DFT results

According to r2SCAN+rVV10, Ni2SiO4 [No. 227] (-0.8% biaxial strain in the (110) plane) has a largest local spin magnetic moment μ_spin of 1.680 μB, a strain energy of 1.471 meV per atom and a mean in-plane stress (negative in compression) of -3.215 GPa. In experiments on unstrained Ni2SiO4 (Pnma), the ordered moment is 2.08 μB (for Ni, 2 K, neutron powder diffraction).
According to r2SCAN+rVV10, TiVO3 [No. 161] (remark: not the ground state) has a largest local spin magnetic moment μ_spin of 2.020 μB and an E_mix (ref. V2O3 and Ti2O3, both R-3c) of -55.01 meV per atom.
At the r2SCAN meta-GGA level, CsRb2MnO4 [I-4] shows a largest local spin magnetic moment μ_spin of 1.566 μB.
According to LAK, BaIrPdO6 [No. 149] (-2.4% biaxial strain in the (0001) plane, other dimensions held) has a largest local spin magnetic moment μ_spin of 1.595 μB.
According to r2SCAN meta-GGA, CrN [P63mc] (on the lattice of MoN) (remark: doubtful) has a largest local spin magnetic moment μ_spin of 2.692 μB. Measurements on unstrained CrN (phase not stated) find an ordered moment of 2.36 μB (for Cr, 4.2 K, low-temperature distorted phase, neutron diffraction).
At the CAM-B3LYP level, Cd3HgMn2Te6 [P3m1] (remark: not the ground state) shows a largest local spin magnetic moment μ_spin of 4.672 μB.
According to PBEsol+SOC, RbOsF6 [No. 166] has a largest local spin magnetic moment μ_spin of 2.023 μB and a maximum on-site orbital magnetic moment (absolute value) of 0.146 μB.
At the HSE06 hybrid DFT level, Y3MoO6 [No. 148] shows a largest local spin magnetic moment μ_spin of 2.010 μB.
According to AM05+U, VTl2F4 [No. 139] (+2.4% biaxial strain in the (001) plane, other dimensions held) has a largest local spin magnetic moment μ_spin of 2.711 μB.
According to HSE06 hybrid DFT, CuNbVO6 [P1] has a largest local spin magnetic moment μ_spin of 0.767 μB.
According to MGGAC, NiSnO3 [No. 148] (-2.25% uniaxial strain along [11-20]) has a largest local spin magnetic moment μ_spin of 1.730 μB.
At the vdW-DF-C09 level, Ca5VO6 [No. 12] (remark: not the ground state) shows a largest local spin magnetic moment μ_spin of 2.509 μB.
At the LAK level, RbIrF6 [No. 166] (on the lattice of KIrF6) shows a largest local spin magnetic moment μ_spin of 1.401 μB.
According to r2SCAN meta-GGA, CaInVF6 [No. 149] (-2.25% uniaxial strain along [0001], other dimensions held) has a largest local spin magnetic moment μ_spin of 1.648 μB.
At the DFT-LDA level, NiZrO3 [No. 148] (+0.5% biaxial strain in the (10-10) plane) shows a largest local spin magnetic moment μ_spin of 1.513 μB.
At the HSE06 hybrid DFT level, MnGa2Se4 [I-4] shows a largest local spin magnetic moment μ_spin of 4.461 μB. Measurements on it find an ordered moment of 4.8 μB (for Mn, neutron powder diffraction at 4.2 and 3 K).
At the HSE06 hybrid DFT level, CuAgMnSiTe4 [No. 82] (on the lattice of CuAgHgSiTe4) shows a largest local spin magnetic moment μ_spin of 4.675 μB.
According to HLE16, CaMnCr4Se8 [No. 216] (-1% uniaxial strain along [111]) has a largest local spin magnetic moment μ_spin of 4.520 μB.
At the r2SCAN meta-GGA level, LaLuFe2O6 [R32] shows a largest local spin magnetic moment μ_spin of 4.057 μB.
At the GGA-PBEsol level, CaMnF6 [No. 166] (on the lattice of SrMnF6) shows a largest local spin magnetic moment μ_spin of 2.493 μB.
At the N12-SX level, PdFeOTe [P4/nmm] (at 1.5 GPa) shows a largest local spin magnetic moment μ_spin of 3.349 μB.
According to MGGAC, CsK2CeCl6 [No. 146] has a largest local spin magnetic moment μ_spin of 1.045 μB.
According to PBEsol+U, BaSrCrTaO6 [F-43m] (at 6 GPa) (remark: not the ground state) has a largest local spin magnetic moment μ_spin of 2.685 μB.
At the r2SCAN meta-GGA level, MgFe2O3 [No. 12] (remark: not the ground state) shows a largest local spin magnetic moment μ_spin of 3.493 μB.
At the r2SCAN meta-GGA level, Cu6SiO8 [No. 216] shows a largest local spin magnetic moment μ_spin of 0.595 μB.
According to r2SCAN meta-GGA, Fr2Mn2BrCl5 [No. 38] (+2.4% uniaxial strain along [100], other dimensions held) (remark: not the ground state) has a largest local spin magnetic moment μ_spin of 4.569 μB, a strain energy of 2.582 meV per atom and an axial stress under uniaxial loading (tensile positive) of 1.100 GPa.
According to MVS, PtNi3O6 [No. 146] (+3% biaxial strain in the (0001) plane, other dimensions held) has a largest local spin magnetic moment μ_spin of 1.633 μB.
At the HSE06 hybrid DFT level, LiRuF6 [No. 149] (+3% biaxial strain in the (11-20) plane) shows a largest local spin magnetic moment μ_spin of 1.892 μB, a strain energy of 3.762 meV per atom and a mean in-plane stress (negative in compression) of 1.484 GPa.
According to mBJ, β-Co2As2O7 [C2/m] (at 10 GPa) has a largest local spin magnetic moment μ_spin of 2.815 μB.
At the r2SCAN meta-GGA level, TiAgF6 [P-1] (+1% biaxial strain in the (001) plane) shows a largest local spin magnetic moment μ_spin of 0.648 μB.
At the SCAN+rVV10 level, wolframite-type NiMoO4 (remark: not the ground state) shows a largest local spin magnetic moment μ_spin of 1.671 μB. In the lab, NiMoO4 (C2/m) shows an ordered moment of 1.45 μB (for Ni, 1.5 K, neutron powder diffraction).
At the r2SCAN meta-GGA level, MnTe [No. 36] shows a largest local spin magnetic moment μ_spin of 4.351 μB. As measured, MnTe (NiAs type, P63/mmc) has an ordered moment of 5 μB (for Mn).